First-principles data

Bi3InO6 (space group R-3, no. 148), oxygen-site selenium (4-fold site), 1 out of 24
functional: DD-PBE0
theoretical maximum gap around the Fermi energy: 3.081 eV
theoretical electronic gap between occupied and empty levels: 3.081 eV

CdHg2ZnS4 (space group R3m, no. 160), neutral sulfur vacancy (next to 1 Hg and 3 Zn), 32-site supercell
functional: GW (G0W0 from HSE06)
theoretical maximum gap around the Fermi energy: 1.700 eV
theoretical electronic gap between occupied and empty levels: 1.700 eV

InAl3P2Sb2 (space group R3m), Bi substituting for Sb (next to 4 Al), 1 in 8
functional: HSE12s
theoretical maximum gap around the Fermi energy: 1.019 eV
theoretical electronic gap between occupied and empty levels: 1.019 eV

SrCuInS3 (space group Cmcm, no. 63), sulfur-site nitrogen (6-fold site), 1 out of 18
functional: RS-DDH
remark: doubtful: a hybrid seldom loses a moment, so this one has probably kept a false state from its start
theoretical maximum gap around the Fermi energy: 1.107 eV
theoretical electronic gap between occupied and empty levels: 0.000 eV
total magnetization of the cell: 0.000 μ_B
maximum atom-resolved spin moment: 0.094 μ_B

Mg2Cd2S3Se (space group P3m1, no. 156), sulfur-site chlorine (site 2 of 3), 1 out of 12
functional: r2SCAN
theoretical maximum gap around the Fermi energy: 1.775 eV
theoretical electronic gap between occupied and empty levels: 0.000 eV

ilmenite-type ZnSnO3 (space group R-3, no. 148), tin-site scandium, 12.5% Sc-doped
functional: r²SCANh
theoretical maximum gap around the Fermi energy: 2.920 eV
theoretical electronic gap between occupied and empty levels: 0.000 eV
total magnetization of the cell: 1 μ_B
maximum atom-resolved spin moment: 0.143 μ_B
lab value: undoped ZnSnO3 (R-3): band gap 3.7 eV (powder, optical absorption)

Na2TlFeO4 (space group P2/m, no. 10)
functional: r²SCAN0
theoretical maximum gap around the Fermi energy: 3.835 eV
theoretical electronic gap between occupied and empty levels: 3.835 eV
maximum atom-resolved spin moment: 4.260 μ_B

Sn2GeSiO8 (space group P2/m, no. 10), neutral germanium vacancy, 48-site supercell
functional: HSE06
theoretical maximum gap around the Fermi energy: 2.003 eV
total magnetization of the cell: 4 μ_B
maximum atom-resolved spin moment: 0.698 μ_B

ZnTiF6 (space group P-31c, no. 163), titanium-site hafnium, 1 out of 6
functional: evGW@r²SCAN
theoretical maximum gap around the Fermi energy: 10.88 eV
theoretical electronic gap between occupied and empty levels: 10.88 eV

LaY5Ta2O14 (space group P1), close pair
functional: SCAN+rVV10
theoretical maximum gap around the Fermi energy: 4.062 eV
theoretical electronic gap between occupied and empty levels: 4.062 eV

ordered Sb2S0.5Te2.5 (space group Pm, no. 6), tellurium-site bromine (site 2 of 5), 1 out of 20
functional: HSE06+D3(BJ)
theoretical maximum gap around the Fermi energy: 0.597 eV
theoretical electronic gap between occupied and empty levels: 0.000 eV

BaCaGeS4 (space group P2_1/m, no. 11)
functional: HISS
theoretical maximum gap around the Fermi energy: 3.925 eV
theoretical electronic gap between occupied and empty levels: 3.925 eV

AgNb3O8 (space group Cm, no. 8)
functional: HSE06
theoretical maximum gap around the Fermi energy: 3.591 eV
theoretical electronic gap between occupied and empty levels: 3.591 eV

Ni3Se4O10Cl2 (space group C2/m, no. 12)
functional: HSE06
remark: not the ground state
theoretical maximum gap around the Fermi energy: 4.487 eV
theoretical electronic gap between occupied and empty levels: 4.487 eV
maximum atom-resolved spin moment: 1.748 μ_B

BaZrO3 (space group I4/mcm, no. 140)
functional: HSEsol
theoretical maximum gap around the Fermi energy: 4.627 eV
theoretical electronic gap between occupied and empty levels: 4.627 eV
lab value: BaZrO3 (perovskite, Pm-3m): band gap 5.0 eV (powder, optical spectroscopy)

Sc2In2GaN5 (space group R3m, no. 160), neutral gallium-on-indium antisite defect (site 1 of 2), 30-site supercell
functional: LDA
theoretical maximum gap around the Fermi energy: 1.535 eV
theoretical electronic gap between occupied and empty levels: 1.535 eV

Sr3V2O8 (space group R-3m), Zn substituting for V, 1 in 4
functional: PBEsol
theoretical maximum gap around the Fermi energy: 2.400 eV
lab value: undoped Sr3V2O8 (R-3m): band gap 3.75 eV (powder, UV-vis diffuse reflectance)

post-perovskite MgGeO3 (space group Cmcm), Pb substituting for Ge, 1 in 6
functional: PBEsol
theoretical maximum gap around the Fermi energy: 1.828 eV
theoretical electronic gap between occupied and empty levels: 1.828 eV
lab value: undoped MgGeO3 (Pbca): optical gap 5.68 eV (polycrystal, 295 K, diffuse reflectance)

ordered In0.75Al0.25Sb (space group Cm, no. 8), antimony-site phosphorus (site 6 of 8), 1 out of 16
functional: HSE06
theoretical maximum gap around the Fermi energy: 0.574 eV
theoretical electronic gap between occupied and empty levels: 0.574 eV

RbLiCrO4 (space group P63), Hg substituting for Li, 1 in 6
functional: GW (G0W0 from HSE06)
remark: doubtful
theoretical maximum gap around the Fermi energy: 2.626 eV

Ag6SiSO8 (space group I4_1/amd, no. 141), silver-site copper (5-fold site), 1 out of 12
functional: HSE06
remark: doubtful
theoretical maximum gap around the Fermi energy: 1.089 eV

Mg2TeCl2 (space group R-3m, no. 166), tellurium-site bismuth, 1 out of 7
functional: rVV10
remark: doubtful: the moment doesn't fit the electron count, so bands are partly filled on this k-mesh
theoretical maximum gap around the Fermi energy: 0.552 eV
theoretical electronic gap between occupied and empty levels: 0.000 eV

Ga2Te5 (space group I4/m, no. 87), gallium-site niobium, 12.5% Nb-doped
functional: r2SCAN
theoretical maximum gap around the Fermi energy: 0.438 eV
theoretical electronic gap between occupied and empty levels: 0.438 eV
lab value: Ga2Te5 (I4/m): smallest direct gap 1.36 eV (film, optical absorption corrected for scattering)

chalcopyrite CuInSe2 (space group I-42d), Au substituting for Cu, 1 in 8
functional: HSE06
theoretical maximum gap around the Fermi energy: 0.671 eV
theoretical electronic gap between occupied and empty levels: 0.671 eV
lab value: undoped CuInSe2 (chalcopyrite, I-42d): band gap 1.0 eV (298 K)